Simulation summary

1. Cd₃Hg₂S₄Te [Imm2]: HISS+SOC volume 26.8 Å³/atom
2. Sn₃PbSi [R3m]: HSEsol volume 31.9 Å³/atom
3. hafnium indium carbide [R3̄m]: DFT-LDA volume 16.8 Å³/atom
4. Ba₂Sr₂As₂O [I4/mmm]: r²SCAN volume 29.8 Å³/atom
5. InGa₂Al₃Sb₆ [P3m1], at 4 GPa: DFT-LDA volume 27.6 Å³/atom
6. MgHfAg4 [Cmmm], at 1.5 GPa: HSE volume 18.0 Å³/atom
7. ordered Ga₀.₄Al₀.₆As [Cm], at 2 GPa: DFT-LDA volume 21.7 Å³/atom
8. Pd₇PtB₄ [Cm]: r²SCAN volume 12.7 Å³/atom
9. chalcopyrite cadmium germanium arsenide [I4̄2d], at 2 GPa: DFT-LDA volume 23.5 Å³/atom
10. FeIn [P4/mmm]: r²SCAN (remark: doubtful: it relaxed to a cell whose proportions differ from the given one's by over 8%) volume 16.7 Å³/atom
11. Ti₂Ni [I4/mmm], -1.2% biaxial strain in the (001) plane: r²SCAN volume 14.3 Å³/atom; vs expt.: unstrained Ti2Ni (Fd-3m): volume 14.94 Å³/atom (diffraction)
12. ordered Zn₀.₅Cd₀.₅Se [P4/mmm]: HSEsol volume 20.4 Å³/atom
13. Sc₂GeTe₄ [R3̄m]: HSE06+D3(BJ) volume 28.3 Å³/atom
14. Sc3WZn2 [P4/mmm]: r²SCAN volume 18.5 Å³/atom
15. ordered Cd₀.₈Zn₀.₂S [I4̄m2]: optB88-vdW volume 24.6 Å³/atom
16. AuAsO₂ [P2₁/m], -0.8% biaxial strain in the (001) plane: r²SCAN volume 15.6 Å³/atom
17. IrO2 [P42/mnm], -3% uniaxial strain along [001]: GGA-PBEsol volume 10.4 Å³/atom; vs expt.: unstrained IrO2 (P42/mnm): volume 10.68 Å³/atom (diffraction)
18. Ba₂BO₃Br [P3̄m1]: HISS+SOC volume 20.7 Å³/atom
19. bismuth oxyselenide [I4/mmm], +1% uniaxial strain along [001]: TM volume 18.5 Å³/atom; vs expt.: unstrained Bi2O2Se (I4/mmm): volume 18.49 Å³/atom (diffraction)
20. KRbH₂F₄ [I422]: r²SCAN volume 14.4 Å³/atom
21. In4GaAsSb4 [Imm2], -2.4% biaxial strain in the (001) plane: DFT-LDA volume 30.5 Å³/atom
22. BaSrYAsO₆ [F4̄3m]: r²SCAN volume 13.4 Å³/atom
23. CuGeP₂ [I4̄2d]: DFT-LDA volume 18.0 Å³/atom
24. Nb₃B₄ [Immm]: HSE volume 10.3 Å³/atom; vs expt.: volume 10.97 Å³/atom (diffraction)
25. Ru₄NiPdAl₄ [Amm2], -0.5% uniaxial strain along [001]: HSE volume 13.1 Å³/atom
26. lonsdaleite (carbon): r2SCAN-L volume 5.7 Å³/atom; vs expt.: volume 5.56 Å³/atom (diffraction)
27. Ni₃AuIn₄ [Im3̄m]: r2SCAN-L volume 16.8 Å³/atom
28. InGa₄P₂As₃ [R3m], at 4 GPa: r²SCAN volume 21.7 Å³/atom
29. Y₃Sc₂In₂N₇ [I4/mmm]: r²SCAN volume 13.2 Å³/atom
30. Sc2HfN3 [Immm]: rev-vdW-DF2 volume 11.4 Å³/atom
31. TiP [Fm-3m]: HISS volume 14.9 Å³/atom
32. molybdenum mononitride [P6₃/mmc], -0.5% uniaxial strain along [0001]: r2SCAN+D3(BJ) volume 9.9 Å³/atom; vs expt.: unstrained MoN (P63mc): volume 10.01 Å³/atom (diffraction)